Simulation summary

K$_4$HCl$_2$Br in #10 / r2SCAN / volume: 31.1 Å³ per atom
LaTaSbO in #129 / HSE06 / volume: 21.3 Å³ per atom
CdTiTeO6 in P312 / HSE06 / volume: 12.4 Å³ per atom
hafnium cobalt nickel silicide HfCoNiSi$_3$ in #160, biaxial ε$_∥$ = +1%, (0001) plane / TM / volume: 14.4 Å³ per atom
Ga$_2$AlNP$_2$ in #44, pressurized to 4 GPa / PET-OMat-S (machine-learned potential) / volume: 16.5 Å³ per atom
radium hafnium oxide RaHfO$_3$ in #221 / PBEsol / volume: 14.8 Å³ per atom
As$_2$O$_3$ in #43 / PET-OMAD-S (machine-learned potential) / volume: 18.4 Å³ per atom; vs measured: As2O3 (P21/c): volume = 15.74 Å³/atom (diffraction)
CdGaSbTe in #160 / r2SCAN / volume: 31.9 Å³ per atom
hafnium zirconium titanium oxide HfZr$_2$TiO$_8$ in #121, biaxial ε$_∥$ = +2%, (001) plane / PBEsol / volume: 11.2 Å³ per atom
cubic perovskite BaMoO3 in Pm-3m, +2.4% biaxial strain in the (001) plane / PBEsol+U / volume: 13.3 Å³ per atom
In$_4$S$_4$TeSe in #44 / r2SCAN / volume: 31.7 Å³ per atom
zinc nitride ZnN$_6$ in #14, under uniaxial strain of -0.75% in the [010] direction / r²SCAN+D3(BJ) / volume: 13.4 Å³ per atom